{"compound": "YLuHgO2", "space_group": "I4mm, No. 107", "method": "hybrid DFT (HSE06)", "atomic volume [Å³ per atom]": 18}
{"compound": "TiNiSi4", "space_group": "R-3m, No. 166", "system": "-1.5% strain applied along the [11-20] axis", "method": "PET-OMat-S (machine-learned potential)", "atomic volume [Å³ per atom]": 15}
{"compound": "Y2Au3Si", "space_group": "R-3m, No. 166", "method": "DFT (r2SCAN)", "atomic volume [Å³ per atom]": 20}
{"compound": "SiSeS", "space_group": "P2/m, No. 10", "method": "rVV10", "atomic volume [Å³ per atom]": 21}
{"compound": "BaHfAs2O8", "space_group": "P-3", "method": "DFT-PBEsol", "atomic volume [Å³ per atom]": 15}
{"compound": "SrVNO2", "space_group": "Ima2, No. 46", "method": "DFT (r2SCAN)", "atomic volume [Å³ per atom]": 12}
{"compound": "BaCuSn3", "space_group": "I4mm", "method": "hybrid DFT (HSE06)", "atomic volume [Å³ per atom]": 27}
{"compound": "Cs5CuSb2", "space_group": "R-3m, No. 166", "method": "DFT (LDA)", "atomic volume [Å³ per atom]": 40}
{"compound": "Zr3Ir2PdAl3", "space_group": "P-62m", "method": "SevenNet-l3i5 (machine-learned potential)", "atomic volume [Å³ per atom]": 18}
{"compound": "Mg4CuGa", "space_group": "I422, No. 97", "system": "-1.5% (100) biaxial strain", "method": "DFT (LDA)", "atomic volume [Å³ per atom]": 18}
{"compound": "Pb8Si7C", "space_group": "R3m, No. 160", "method": "PET-OMAD-S (machine-learned potential)", "atomic volume [Å³ per atom]": 28}
{"compound": "In4Sb3As", "space_group": "P3m1", "method": "DFT-PBEsol", "atomic volume [Å³ per atom]": 33}
{"compound": "CdBe3S3Se", "space_group": "Pmm2, No. 25", "system": "-3% strain applied along the [100] axis", "method": "DFT (r2SCAN)", "atomic volume [Å³ per atom]": 17}
{"compound": "HfZrMo2", "space_group": "P4/mmm, No. 123", "method": "HISS+SOC", "atomic volume [Å³ per atom]": 18}
{"compound": "K3In2GaO6", "space_group": "C2/m, No. 12", "method": "DFT-PBEsol", "atomic volume [Å³ per atom]": 14}
{"compound": "CuBiIn4", "space_group": "P4/mmm, No. 123", "method": "WC", "atomic volume [Å³ per atom]": 26}
{"compound": "LiNi2P2", "space_group": "I4/mmm", "system": "+3% biaxial strain in the (001) plane", "method": "PET-OMat-S (machine-learned potential)", "atomic volume [Å³ per atom]": 14, "experimental value": "unstrained LiNi2P2 (I4/mmm): volume = 13.04 Å³/atom (diffraction)"}
{"compound": "CdZn3TeSSe2", "space_group": "Amm2, No. 38", "method": "DFT (r2SCAN)", "atomic volume [Å³ per atom]": 25}
{"compound": "Cd2MgS2Te", "space_group": "I-4m2, No. 119", "method": "r2SCAN+rVV10", "atomic volume [Å³ per atom]": 27}
{"compound": "FeAuNi", "space_group": "I4mm, No. 107", "method": "DFT-PBEsol", "atomic volume [Å³ per atom]": 13}
{"compound": "Hg4MgS5", "space_group": "R-3m, No. 166", "method": "hybrid DFT (HSE06)", "atomic volume [Å³ per atom]": 20}
{"compound": "Ru2GeAl", "space_group": "P4/mmm, No. 123", "method": "hybrid DFT (HSE06)", "atomic volume [Å³ per atom]": 13}
{"compound": "B20 RuGe", "system": "-1% strain applied along the [111] axis", "method": "DFT-PBEsol", "atomic volume [Å³ per atom]": 14}
{"compound": "PtB", "space_group": "I4/mmm, No. 139", "method": "BLYP", "atomic volume [Å³ per atom]": 14, "experimental value": "PtB (P63/mmc): volume = 9.91 Å³/atom (diffraction)"}
{"compound": "CaSn2N2", "space_group": "R-3m, No. 166", "method": "DFT (LDA)", "atomic volume [Å³ per atom]": 18}
{"compound": "MnSiO3", "space_group": "R-3, No. 148", "system": "+1.6% (0001) biaxial strain", "method": "rigid-ion Morse (force field)", "atomic volume [Å³ per atom]": 10, "experimental value": "unstrained MnSiO3 (P-1): volume = 11.60 Å³/atom (diffraction)"}
{"compound": "Ir2CoNi", "space_group": "C2/m", "system": "+1.5% uniaxial strain along [100]", "method": "MACE-MPA-0 (machine-learned potential)", "atomic volume [Å³ per atom]": 13}
{"compound": "MgRuO4F", "space_group": "C2/m", "method": "HISS", "atomic volume [Å³ per atom]": 15}
{"compound": "CaZrN2", "space_group": "R-3m, No. 166", "system": "+0.5% (0001) biaxial strain", "method": "DFT-PBEsol", "atomic volume [Å³ per atom]": 13}
{"compound": "YInSe3", "space_group": "P21/m, No. 11", "method": "DFT-PBEsol", "atomic volume [Å³ per atom]": 29}
{"compound": "ScRhPt2", "space_group": "P4/mmm, No. 123", "system": "-1% strain applied along the [100] axis", "method": "DFT-PBEsol", "atomic volume [Å³ per atom]": 15}
{"compound": "SrSnO3", "space_group": "Imma, No. 74", "method": "hybrid DFT (HSE06)", "atomic volume [Å³ per atom]": 13, "experimental value": "SrSnO3 (Pnma): volume = 13.07 Å³/atom (diffraction)"}